Simulation summary

- LaScCu2O4 (space group P-3m1, no. 164): DFT-PBEsol cell volume per atom 15.2 Å^3/atom
- MgCu4Sn (space group F-43m), +2% biaxial strain in the (001) plane: DFT-PBEsol lowest q = 0 optical phonon frequency ν_opt (minus sign if imaginary) 68.37 cm⁻¹
- Hf4CO3 (space group Pm-3m, no. 221): DFT-r2SCAN cell volume per atom 11.9 Å^3/atom
- Ag2Cu3Al2 (space group C2/m, no. 12), [001] axis strained by -3%, remaining dimensions unchanged: DFT-HSE06 near-Fermi-level density of states (DOS, window half-width ≈ 0.2 eV) 0.232 states/eV per atom, strain energy 7.227 meV atom⁻¹, applied uniaxial stress (σ > 0 for tension) -5.700 GPa
- Y2ScInN4 (space group P4/mmm, no. 123), (001) biaxial strain, ε = -1%: PET-MAD-S 1.6 (machine-learned potential) cell volume per atom 13.2 Å^3/atom
- B4AsP3 (space group Cm, no. 8): mBJ hole effective mass (harmonic mean over directions) 0.376 m_0
- Cu2Ga2SeSTe2 (space group C2, no. 5): DFT-PBEsol vt (polycrystal) 2.260 km s⁻¹, ΘD (elastic) 263.9 K
- Ti3Ge5As (space group C2, no. 5): DFT-r2SCAN lowest q = 0 optical phonon frequency ν_opt (minus sign if imaginary) 106.7 cm⁻¹
- BaLa3 (space group P4/mmm, no. 123): DFT-PBEsol ⟨ρλ⟩ (orientational average) 13.28 10⁻¹⁶ Ω m², resistivity–mean free path product in the basal plane 12.38 10⁻¹⁶ Ω m², ρλ product along [001] 15.53 10⁻¹⁶ Ω m², Hill-averaged Poisson ratio 0.213, speed of sound (longitudinal, polycrystalline) 2.558 km s⁻¹, vt (polycrystal) 1.544 km s⁻¹
- KAsF6 (space group R-3), +1.5% uniaxial strain along [0001]: PET-OMat-S (machine-learned potential) cell volume per atom 15.4 Å^3/atom; vs measured: unstrained KAsF6 (R-3): volume 14.17 Å³/atom (291 K, diffraction)
- epsilon-Cu3Sn (space group Pmmn), -3.6% biaxial strain in the (010) plane: DFT-HSE06 lowest q = 0 optical phonon frequency ν_opt (minus sign if imaginary) 94.46 cm⁻¹
- MgHg3ZnTe5 (space group R3m, no. 160), at a pressure of 4.5 GPa: DFT-HSE06 calculated minimum vertical band gap 0.831 eV
- V3Co2Ir (space group C2/m, no. 12): OFR2 cell volume per atom 12.1 Å^3/atom
- gamma′-trinickel aluminide, (110) biaxial strain, ε = +2.4%: DFT-r2SCAN lowest q = 0 optical phonon frequency ν_opt (minus sign if imaginary) 201.0 cm⁻¹
- beta-barium hexafluorozirconate, (001) biaxial strain, ε = +1.5%: G0W0+BSE binding energy E_bind of the lowest momentum-direct exciton 2.420 eV, EX (lowest bright state) 9.092 eV, BSE refractive index at 589 nm 1.542
- CaZr2TeO8 (space group Cmmm, no. 65), (001) biaxial strain, ε = +3%: HSEsol calculated bandgap energy 3.74 eV